Computed values

Formula	Space group	Case	Theory	Atomic volume [Å³ per atom]	lab value
Dy3Fe4Ni9B2	P6/mmm	-	PBE	13.1	-
rutile GeO2	P4_2/mnm, no. 136	-	vdW-DF-cx	9.8	volume 9.26 Å³/atom (diffraction)
GeO6Si2	C2, no. 5	+0.8% (001) biaxial strain	PET-OMat-S (machine-learned potential)	13.8	-
Cr3MgNiO8	P2_1, no. 4	-	PBE+U	10.7	-
LaCuPb	P63/mmc	-	PBE	26.5	-
ordered AlTe0.25Se0.25S0.5	P3m1, no. 156	-	r2SCAN+D4	24.9	-
Br6CdCs2Pb	Pmm2, no. 25	-	SevenNet-l3i5 (machine-learned potential)	39.9	-
ZrTi3N4	R-3m	+0.8% biaxial strain in the (0001) plane	MACE-MPA-0 (machine-learned potential)	10.3	-